Calculated properties

DFT (r2SCAN) run on orthorhombic zirconium molybdate, +2% strain applied along the [010] axis finished: average volume per atom = 18.3 Å³ per atom; vs observed: unstrained ZrMo2O8 (Pmn21): volume = 17.87 Å³/atom (diffraction)
revTPSS run on TiW3C4 (Cmm2, orthorhombic) finished: formation energy per atom = -0.23 eV atom⁻¹
MS2 run on Sc3ZrSn2 (P-4m2) finished: DOS within ~0.2 eV of E_F = 0.771 states/eV per atom
mTASK run on ordered Mg0.25Cd0.75Se0.5Te0.5 (Cmm2, orthorhombic) finished: orientationally averaged effective hole mass (harmonic average) = 0.403 m_e
MS-PBEl run on ZnSc2La (P4/mmm, tetragonal) (remark: doubtful) finished: average v_F = 2.768 10⁵ m/s
DFT-PBEsol run on NbAsS (Immm, orthorhombic), at the lattice parameters of NbPS finished: DOS within ~0.2 eV of E_F = 0.644 states/eV per atom
DFT (LDA) run on CuAu-ordered copper aluminium diselenide, -1.6% strain applied along the [110] axis finished: average volume per atom = 20.1 Å³ per atom; vs observed: unstrained CuAlSe2 (I-42d): volume = 21.54 Å³/atom (diffraction)
OFR2 run on ZrCaSb (P4/nmm, tetragonal) finished: formation energy per atom = -0.86 eV atom⁻¹
DFT-PBEsol run on Ta2CuRuNi2Ga2 (C222), on the lattice of V2CuRuNi2Ga2 finished: mean distance to the closest neighbouring atom = 2.544 Å, Ta-site bond length averaged over the 12 nearest neighbours = 2.599 Å
PET-MAD-S 1.6 (machine-learned potential) run on In3GaSb2As2 (P3m1) finished: formation energy per atom = -0.25 eV atom⁻¹
hybrid DFT (HSE06) run on Pb3GeTe8 (P422) finished: DOS within ~0.4 eV of E_F = 0.089 states/eV per atom, maximum zone-centre phonon frequency ω_max of the modelled cell = 181.3 cm-1
DFT-PBEsol run on D022 TaNi3 (I4/mmm) finished: DOS within ~0.2 eV of E_F = 0.374 states/eV per atom, average v_F = 4.386 10⁵ m/s, Drude ħω_p (rms average over x, y and z) = 4.301 eV, in-plane Drude plasma frequency = 4.506 eV, free-carrier plasma energy in the c direction = 3.859 eV, ρ × λ (directional average) = 13.14 10⁻¹⁶ Ω m²
r2SCAN+rVV10 run on WZrS2Te2 (P3m1, trigonal) finished: DOS within ~0.2 eV of E_F = 0.301 states/eV per atom
rev-vdW-DF2 run on Ca2Al2Se5 (P-3m1) finished: calculated direct band gap = 0.703 eV
HSE06+BSE run on MgGeN2 (magnesium germanium nitride) (I-42d, tetragonal), -3.6% biaxial strain parallel to (110), zero out-of-plane strain finished: n at 589 nm including e–h interaction = 2.271
CHGNet 0.3.0 (machine-learned potential) run on La3LuO6 (P3m1), at 20 GPa finished: average volume per atom = 13.7 Å³ per atom